DFT results

Zn3Ba2 (Fdd2)
functional: DFT-r2SCAN
formation energy per atom: -0.14 eV atom⁻¹

MoV2Cl7 (C2/m)
functional: r²SCAN+U+rVV10
formation energy per atom: -1.42 eV atom⁻¹

Ag2MgSe2 (P-42m)
functional: DFT-r2SCAN
magnetization M: 0.00 μ_B/atom

crednerite MnCuO2
functional: DFT-r2SCAN
shear modulus μ: 45 GPa
tensile modulus: 121 GPa

LiKP2O6 (C2)
functional: G₀W₀@r²SCAN, before the exciton
calculated QP gap E_g (G₀W₀, no e–h interaction): 9.43 eV

Bi2Tl3Cs3 (Cmcm)
functional: DFT-PBE
ρ_calc: 5.74 g/cc
ΔE vs. competing phases: -24 meV atom⁻¹
energy of cohesion: 1.94 eV atom⁻¹

SnNa2F6 (P42/mnm)
functional: DFT-HSE06
calculated band-gap energy: 7.67 eV

Rb2WO4 (P21/m)
functional: DFT-PBE
average volume per atom: 29.0 A^3/atom
experiment: Rb2WO4 (C2/m): volume = 20.38 Å³/atom (diffraction)

TiFe3Ba4O12 (P3m1)
functional: DFT-r2SCAN
formation energy per atom: -2.47 eV atom⁻¹

ThCu2BaTe4 (C2/m)
functional: HSEsol
calculated smallest valence-to-conduction band separation at the same k-point: 1.20 eV
ρ_calc: 6.79 g/cc
ΔE vs. competing phases: -1 meV atom⁻¹

MoTiLaCaO6 (Pc)
functional: DFT-r2SCAN
average volume per atom: 12.2 A^3/atom

AuPdRbCl4 (Pnma)
functional: DFT-r2SCAN
average volume per atom: 30.5 A^3/atom

Cu2ZnSiSe4 (I-42m)
functional: HSE06+D3
magnetization M: 0.00 μ_B/atom

Nb2MnSr3O9 (P321)
functional: r²SCAN+U
formation energy per atom: -3.14 eV atom⁻¹

BeOsLuSi2 (I-4m2)
functional: DFT-PBE
bulk modulus B_0: 141 GPa

Ga2Ir3La (P6/mmm)
functional: DFT-r2SCAN
average volume per atom: 17.7 A^3/atom